First-principles data

* ordered MgS$_{0.4}$Se$_{0.6}$ (space group I-4m2): PBE atomic volume 25.3 Å^3/atom
* Y2Sc3In2N7 (space group R3m), -0.5% biaxial strain in the (0001) plane: PET-OMat-S+D3(BJ) (machine-learned potential) elastic strain energy 0.786 meV atom⁻¹, direction-averaged in-plane stress σ$_{ip}$ (positive for tension) -2.036 GPa
* Fe$_{5}$Pt$_{3}$Ni$_{2}$ intermetallic (space group P4/mmm): EAM (force field) stiffness matrix element C44 99.53 GPa, Poisson's ratio from the Hill-averaged bulk and shear moduli 0.380, polycrystalline longitudinal sound velocity 4.251 km/s, S-wave velocity of the polycrystalline material 1.868 km/s, Debye temperature from elastic wave velocities 273.1 K
* Rb4SeS4 (space group P-43m): PBE softest optical mode frequency at q = 0 (negative if unstable) 31.66 1/cm, average ε$_{∞}$ 4.122
* zeta-Mn2N (space group Pbcn), +1.2% uniaxial strain along [001]: PBE magnetization M 1.37 μB/atom
* ZnCTe2 (space group R3m), on the lattice of HgCTe2: rev-vdW-DF2 average DOS within approximately ±0.2 eV of the Fermi level 0.455 states/eV per atom, average band velocity magnitude at E$_{F}$ 4.805 10⁵ m/s
* Si$_{8}$C$_{7}$Ge (space group Pm), biaxially strained by +2% in the (100) plane: PET-OMat-S (machine-learned potential) elastic strain energy 11.01 meV atom⁻¹, direction-averaged in-plane stress σ$_{ip}$ (positive for tension) 7.402 GPa
* In$_{8}$SeS$_{4}$Te$_{3}$ (space group Cmm2), uniaxial strain ε = -0.75% along [001]: LDA computed band gap E$_{g}$ 0.00 eV
* Ti$_{2}$CS$_{2}$ (space group I4/mmm): LDA (remark: doubtful: it relaxed to a cell whose proportions differ from the given one's by over 8%) formation energy from the elements -0.94 eV per atom
* ordered Ta$_{0.5}$Nb$_{0.5}$C (space group Imma): PBEsol theoretical density 11.28 g/cc, ⟨d$_{NN}$⟩ 2.217 Å, lattice parameter a 6.284 Å, lattice parameter b 8.887 Å, cell length c 6.285 Å
* silver bismuth fluoride AgBiF$_{4}$ (space group Cmmm): SevenNet-l3i5 (machine-learned potential) bulk modulus K 31 GPa
* AlCoNi (space group P3m1): MACE-MPA-0 (machine-learned potential) softest optical mode frequency at q = 0 (negative if unstable) 117.2 1/cm
* Na2TaNbO6 (space group R3), -0.75% uniaxial strain along [0001]: PBE elastic strain energy 0.367 meV atom⁻¹, uniaxial stress σ (positive in tension) -1.291 GPa
* copper aluminum gallium oxide Cu$_{2}$AlGaO$_{4}$ (space group P-3m1): HSE06 computed band gap E$_{g}$ 2.69 eV; vs lab value: CuAl0.5Ga0.5O2 (alloy, R-3m): band gap = 2.84 eV (optical absorption)
* cubic perovskite lead titanate, at 7.5 GPa: HSE06 computed minimum direct energy gap 2.724 eV
* cadmium titanium chloride CdTiCl$_{6}$ (space group R-3m): rev-vdW-DF2 theoretical density 2.468 g/cc, ⟨d$_{NN}$⟩ 2.396 Å, lattice parameter a 11.62 Å, cell length c 6.438 Å, avg. NN distance at the Ti site (6 neighbors) 2.359 Å
* Mg2Cl3Br (space group P-6m2): r2SCAN (remark: doubtful) hole effective mass (harmonic mean over directions) 3.037 m0
* iridium molybdenum oxide IrMoO$_{4}$ (space group Cmmm), at 15 GPa: PBE (remark: not the ground state) atomic volume 10.6 Å^3/atom
* Cd8S5Se3 (space group P3m1): PBEsol conduction-band effective mass 0.08 m0
* titanium orthosilicate (space group Cmmm): GW (G0W0@PBE) computed band gap E$_{g}$ 2.87 eV
* Sc$_{3}$Zn intermetallic (space group Pm-3m): PW91 average DOS within approximately ±0.2 eV of the Fermi level 1.380 states/eV per atom, average band velocity magnitude at E$_{F}$ 1.780 10⁵ m/s
* Ba$_{2}$OTe (space group P3m1): PBEsol+D3 (remark: doubtful) hole effective mass (harmonic mean over directions) 0.999 m0
* ordered Sc$_{0.25}$Al$_{0.75}$N (space group Pm-3m), at 8 GPa: PBE ε$_{s}$ 31.9; vs lab value: Sc0.25Al0.75N (wurtzite, P63mc): static permittivity = 12.5 (film, along c, impedance spectroscopy)
* strontium hafnium tungsten sulfide SrHf$_{2}$W$_{2}$S$_{6}$ (space group P4/mmm): revPBE (remark: doubtful: it includes the strain energy of another functional's geometry) formation energy from the elements -0.96 eV per atom